Calculations on RbNaSe in Cmcm with MACE-MPA-0 (machine-learned potential) (remark: without LO-TO splitting) yield a top optical phonon of 249 cm⁻¹.
With r2SCAN, we obtain for Ge (remark: without LO-TO splitting) a top optical phonon of 298 cm⁻¹. In the lab, Ge (Fd-3m) shows a highest zone-centre phonon of 300.5 cm⁻¹ (diamond cubic, 300 K, micro-Raman spectroscopy).
With PBEsol, we obtain for SrPbZr2O6 in I-42m (+1.5% (001) biaxial strain) (remark: without LO-TO splitting) a top optical phonon of 783 cm⁻¹.
Calculations on 1T-TiTe2 (-2.4% (0001) biaxial strain) with vdW-DF2 (remark: without LO-TO splitting) yield a top optical phonon of 221 cm⁻¹.